- In₂ClI (Amm2): rVV10 (remark: without LO-TO splitting) maximum zone-center phonon frequency (no LO-TO splitting) 118 cm^-1
- CdHgSSe (R3m): PBEsol (remark: without LO-TO splitting) maximum zone-center phonon frequency (no LO-TO splitting) 257 cm^-1
- AlBNSb (P-6m2): PBE+D3(BJ) (remark: without LO-TO splitting) maximum zone-center phonon frequency (no LO-TO splitting) 932 cm^-1
- GeSe, 2D form, ε_xx = +4.8%, other strain components zero, x ∥ shortest lattice vector: LDA (remark: without LO-TO splitting) maximum zone-center phonon frequency (no LO-TO splitting) 244 cm^-1
- LaRu₃Si₂ (P6/mmm), under 12 GPa: r²SCAN (remark: doubtful: it relaxed to a cell whose proportions differ from the given one's by over 8%; without LO-TO splitting) maximum zone-center phonon frequency (no LO-TO splitting) 488 cm^-1
- CdHgTe₂ (P3m1): r²SCAN (remark: without LO-TO splitting) maximum zone-center phonon frequency (no LO-TO splitting) 139 cm^-1
- Ca₂OsH₆ (Fm3̄m), (110) biaxial strain, ε_∥ = +2%, ε_⊥ = 0: PBE (remark: without LO-TO splitting) maximum zone-center phonon frequency (no LO-TO splitting) 1910 cm^-1
- L12 La3In (Pm-3m), +2% biaxial strain in the (110) plane: MACE-MPA-0 (machine-learned potential) (remark: without LO-TO splitting) maximum zone-center phonon frequency (no LO-TO splitting) 89 cm^-1
- CsCl-type SiRu: PBE (remark: without LO-TO splitting) maximum zone-center phonon frequency (no LO-TO splitting) 221 cm^-1
- PbSi₅C₆ (P3m1): PET-MAD-S 1.6 (machine-learned potential) (remark: without LO-TO splitting) maximum zone-center phonon frequency (no LO-TO splitting) 902 cm^-1
- Cu2GaAlTe4 (I-4): PET-OMat-S+D3(BJ) (machine-learned potential) (remark: without LO-TO splitting) maximum zone-center phonon frequency (no LO-TO splitting) 311 cm^-1
- TaCoCu (Imma): EAM (force field) (remark: without LO-TO splitting) maximum zone-center phonon frequency (no LO-TO splitting) 405 cm^-1
- TaSi₃C₂Ge₂ (Pm): PET-OMat-S (machine-learned potential) (remark: without LO-TO splitting) maximum zone-center phonon frequency (no LO-TO splitting) 930 cm^-1
- Si-III, +1.5% biaxial strain parallel to (001): PET-MAD-S 1.6 (machine-learned potential) (remark: without LO-TO splitting) maximum zone-center phonon frequency (no LO-TO splitting) 440 cm^-1 [observed: unstrained Si (diamond cubic, Fd-3m): highest zone-centre phonon = 520 cm⁻¹ (single crystal, micro-Raman)]
- AgAsO₃ (R3m): PBE (remark: without LO-TO splitting) maximum zone-center phonon frequency (no LO-TO splitting) 860 cm^-1
- LiMg₂Pt (Fm3̄m): PBEsol (remark: without LO-TO splitting) maximum zone-center phonon frequency (no LO-TO splitting) 366 cm^-1